Simulation summary

With r2SCAN meta-GGA, we obtain for a neutral N-site vacancy in Mn₂MoN₃ [P6₃/mmc, No. 194] a change in net magnetic moment per vacancy of 0.37 Bohr magnetons.

Calculations on Cu₆Au₃Si [C2/m, No. 12] with r2SCAN meta-GGA yield an atomic volume of 13.4 Å³/atom.

Calculations on a (001)-oriented surface of LiGdAg₃Ir₃(SO₄)₈ [P1̄, No. 2] with r2SCAN meta-GGA (remark: may be polar) yield a γ_surf of 0.71 J/m^2.

Calculations on scandium nitride [P6₃/mmc, No. 194] with r2SCAN meta-GGA yield an atomic volume of 11.4 Å³/atom. Experimentally, ScN (Fm-3m) has a volume of 10.94 Å³/atom (diffraction).

Calculations on hafnium pentatelluride [Cmcm, No. 63] with r2SCAN+rVV10 yield a theoretical density of 6.70 g/cm^3, an E_hull (compound itself excluded from the hull) of -15 meV/atom, a cohesive energy of 3.69 eV/atom and an electronic density of states at the Fermi level N(EF) of 0.04 per eV per atom. As measured, it has a density of 6.858 g/cm³ (X-ray lattice constants).

With r2SCAN meta-GGA, we obtain for Ca2YAu2O4Cl [P-3m1] a formation energy per atom of -2.38 eV/atom.

With G0W0 from r2SCAN, we obtain for Cs₂RbGaO₃ [C2/m, No. 12] a minimum direct G0W0 band gap (r2SCAN starting point) of 4.95 eV and an Eg,dir − Eg (G0W0 on r2SCAN) of 0.00 eV.

With HSE06 hybrid DFT, we obtain for tin(IV) sulfate [Pa3̄, No. 205] a formation energy per atom of -1.36 eV/atom. In the lab, Sn(SO4)2 (phase not stated) shows a formation enthalpy of -393.4 kcal/mol (single crystal, 298 K).